Computed values

Within MS2, TlInCdGeSe4 [I222] is found to have a calculated smallest direct gap of 0.389 eV.

germanium diselenide (GeSe2) [I-42d] (at 8 GPa) was studied in r2SCANh, where its calculated smallest direct gap equals 2.037 eV. Measurements on GeSe2 (P21/c) at ambient pressure find a band gap of 2.5 eV (crystalline).

Ge2SSe3 [Cm] was studied in HSE06+D3(BJ), where its calculated smallest direct gap equals 2.267 eV.

Within vdW-DF, Zn2SnGeO6 [R3] is found to have a calculated smallest direct gap of 0.835 eV.

Cd2SnPbP3Bi [P1] was studied in HSE06, where its calculated smallest direct gap equals 0.193 eV.

Be2F3I [Cm] (+0.5% uniaxial strain along [010]) was studied in HSE06+D3, where its calculated smallest direct gap equals 6.091 eV, its energy relative to the unstrained cell equals 0.114 meV/atom and its uniaxial stress, positive in tension equals 0.524 GPa.

Within evGW0@r2SCAN, CH4N2Se [P4/nmm] (at 2 GPa) is found to have a calculated smallest direct gap of 6.671 eV.

Within HSE06, La4Y3AlO12 [P-1] (+2.4% biaxial strain in the (100) plane) is found to have a calculated smallest direct gap of 5.884 eV.

Within BLYP+D3(BJ), ordered Hg0.4Cd0.6Te [R3m] (remark: doubtful: the gap is so narrow that the bands may be crossed or inverted) is found to have a calculated smallest direct gap of 0.063 eV.

Within HSE06, InYAl2N4 [P3m1] is found to have a calculated smallest direct gap of 2.430 eV.

strontium peroxide (SrO2) [Pnma] was studied in HSE06, where its calculated smallest direct gap equals 4.760 eV and its median energy of the optical transitions equals 11.64 eV.

YLuTi2O7 [C2] was studied in LDA, where its calculated smallest direct gap equals 3.746 eV.

Within PBE0, Cu2BiAlSe4 [I-42m] is found to have a calculated smallest direct gap of 2.163 eV and a median energy of the optical transitions of 5.736 eV.

B2PAs [R3m] (-1.2% biaxial strain in the (10-10) plane) was studied in GW (G0W0 from PBEsol), where its calculated smallest direct gap equals 3.584 eV.

Rb2CaSe2O8 [R-3m] (-0.75% biaxial strain in the (0001) plane) was studied in r²SCAN, where its calculated smallest direct gap equals 4.588 eV.

chromium hexafluoride (CrF6) [R-3] (+1.5% biaxial strain in the (11-20) plane) was studied in r2SCAN+rVV10, where its calculated smallest direct gap equals 1.937 eV.

Within optB88-vdW, PoSe2 [C2/m] is found to have a calculated smallest direct gap of 0.258 eV.

C6H13ClN2 [Cmc21] (at 1 GPa) was studied in DD-RSH-CAM, where its calculated smallest direct gap equals 8.390 eV.

C18H18Br2N2O2 [P-1] (at 1 GPa) was studied in evGW@r2SCAN, where its calculated smallest direct gap equals 6.124 eV.

strontium zinc oxide (SrZnO2) [Cmcm] was studied in HSE06, where its calculated smallest direct gap equals 3.770 eV. In experiments on SrZnO2 (Pnma), the band gap is 3.95 eV (nanostructure, optical absorption edge).

PbMg2S3 [P3m1] was studied in DD-PBE0, where its calculated smallest direct gap equals 2.717 eV.

Within r2SCAN+D3(BJ), SbPOCl8 [Pnma] (at 1.5 GPa) is found to have a calculated smallest direct gap of 2.363 eV.

Within PBEsol0, SnZn5Se2Te4 [P3m1] is found to have a calculated smallest direct gap of 1.800 eV.

Within DD-r2SCANH, cadmium aluminate (CdAl2O4) [R3m] is found to have a calculated smallest direct gap of 5.284 eV.

K2O [R-3m] was studied in LDA, where its calculated smallest direct gap equals 1.607 eV.

Within MN12-SX, Mg4Cd4Te3SSe4 [P1] is found to have a calculated smallest direct gap of 0.964 eV.

Si2H7NS [Cc] (+1.5% biaxial strain in the (001) plane, other dimensions held) was studied in DD-r2SCANH, where its calculated smallest direct gap equals 5.300 eV.

Within HSE06, CsAgPtF6 [P312] (on the lattice of RbAgPtF6) is found to have a calculated smallest direct gap of 4.065 eV.

Within GLLB-SC, Sc3BiTe5Se [P21/m] is found to have a calculated smallest direct gap of 1.107 eV.

C14H12Cl6Si2 [P-1] (+1% biaxial strain in the (001) plane) was studied in B3LYP, where its calculated smallest direct gap equals 5.634 eV.

Ge3Si3N8 [C2] was studied in GW (G0W0 from r2SCAN), where its calculated smallest direct gap equals 5.126 eV.

C2As2F12N2Te4 [P2_1/c] was studied in r2SCAN+D4, where its calculated smallest direct gap equals 1.705 eV.